Computed values

[PET-OMat-S (machine-learned potential)] monoclinic ordered RuGe0.5Si0.5 [No. 4], uniaxial strain ∥ [010]: +1.5%: lowest q = 0 optical phonon frequency ν_opt (minus sign if imaginary) = 118.9 cm^-1
[DFT-r2SCAN] monoclinic Li3CuB4C4 [No. 10], uniaxial strain ∥ [001]: -1.5%: computed energy gap = 0.27 eV
[LDA+U] tetragonal HfGeSi2O8 [No. 119]: average electron effective mass = 0.38 m0
[DFT-PBE] rhombohedral Ag3Cu3Al2 [No. 166]: ΔEf = -0.04 eV atom⁻¹
[DFT-PBEsol] tetragonal NbAl2 [No. 139], external pressure of 9 GPa: computed energy gap = 0.00 eV
[MACE-MPA-0 (machine-learned potential)] orthorhombic CaInCo2Al8 [No. 65]: bulk elastic modulus = 78 GPa
[PBE+U] cubic Eu6Ag8Cu15 [No. 225]: unit cell dimension a = 12.90 angstrom
[DFT-r2SCAN] rhombohedral NaLuS2 [No. 166], shear strain of +3.6% between the [1-100] and [11-20] directions (remark: doubtful): average electron effective mass = 0.51 m0
[DFT-PBEsol] orthorhombic Zn5S3SeTe [No. 44]: ΔEf = -0.67 eV atom⁻¹
[DFT-PBE] rhombohedral Nb5CN4 [No. 166]: atomic volume = 10.9 Å³ per atom
[WC] tetragonal La2Pd3IrPb4 [No. 99]: density of electronic states g(E) within roughly 0.2 eV on either side of the Fermi level = 0.687 states/eV per atom
[DFT-r2SCAN] orthorhombic CoSO4 [No. 63], external pressure of 3 GPa: lowest q = 0 optical phonon frequency ν_opt (minus sign if imaginary) = 51.25 cm^-1
[MACE-MPA-0 (machine-learned potential)] orthorhombic ordered Zr0.5Ti0.5Si [No. 47], external pressure of 6 GPa: atomic volume = 15.4 Å³ per atom
[HSE06@PBE] GeBi2Sb2Te7 [P3m1], +0.5% biaxial strain in the (0001) plane (remark: doubtful: the step to a band edge, which was taken from another method's bands, may not hold here): computed smallest direct gap = 0.424 eV
[SevenNet-l3i5 (machine-learned potential)] orthorhombic CdHgZnS3 [No. 44]: lowest q = 0 optical phonon frequency ν_opt (minus sign if imaginary) = 32.83 cm^-1
[DFT (LDA)] fcc Sn, uniaxial strain ∥ [111]: -2.4%: density of electronic states g(E) within roughly 0.2 eV on either side of the Fermi level = 0.506 states/eV per atom, average Fermi velocity = 15.62 10⁵ m/s
[DFT-PBEsol] C15 ScNi2, -0.5% equibiaxial strain in (001): atomic volume = 13.1 Å³ per atom; vs expt.: unstrained ScNi2 (Fd-3m): volume 13.72 Å³/atom (diffraction)
[DFT-r2SCAN] Sr2HfTiO6 [Pmm2]: unit cell dimension a = 4.026 angstrom, lattice parameter b = 7.971 angstrom, c-axis lattice parameter = 4.057 angstrom, volumetric mass density = 6.346 g/cc, mean distance to the closest neighbouring atom = 2.103 angstrom
[GW (G0W0@PBE)] cubic BaZrO3 [Pm-3m], +2.4% biaxial strain in the (110) plane, other dimensions held: computed smallest direct gap = 4.584 eV; vs expt.: unstrained BaZrO3 (cubic perovskite, Pm-3m): smallest direct gap 4.86 eV (UV-visible transmittance)
[DFT-PBE] cubic Tl3BiF6 [No. 225]: atomic volume = 23.6 Å³ per atom
[DFT-PBEsol] 2H-SiC, uniaxial strain ∥ [11-20]: -0.75%: atomic volume = 10.3 Å³ per atom; vs expt.: unstrained SiC (P63mc): volume 10.34 Å³/atom (diffraction)
[HSE06@PBE] CsKPb2Br6 [P4/mmm]: computed energy gap = 2.13 eV
[DFT-PBE] cubic Ba2CaOsO6 [No. 225], external pressure of 3 GPa: density of electronic states g(E) within roughly 0.2 eV on either side of the Fermi level = 0.477 states/eV per atom, spin polarization near the Fermi level = 81.68 %, largest atomic spin magnetic moment = 1.259 μB
[DFT-PBE] cubic Cs2CuF6 [No. 225], uniaxial strain ∥ [111]: -1%: computed energy gap = 0.00 eV